First-principles data

Within DFT-PBE, a (10-10) film of molybdenum monocarbide (about 10 Å thick, with As for the outermost C) is found to have a work function Φ of 4.9 eV.

Within DFT-PBE, a substitutional As impurity at the Si site (AsSi) (next to 4 Ge, 1 Mo, 1 Si and 4 W) in MoW₂Ge₂Si₄ [Imm2] (1 in 12) is found to have a density of states N(E) averaged over approximately E_F ± 0.4 eV of 0.212 states/eV per atom.

Within PBE+D3(BJ), a sheet of In₂SeS [P3m1] (2 layers) (remark: doubtful) is found to have a VBM depth below vacuum of 6.0 eV.

As measured, ZrLi2TeO6 (R3) has a = 5.173, c = 13.851 Å (diffraction). Within DFT-PBE, ZrLi₂TeO₆ [R3] is found to have a cell length a of 5.223 angstrom and a cell parameter along the c axis of 14.02 angstrom.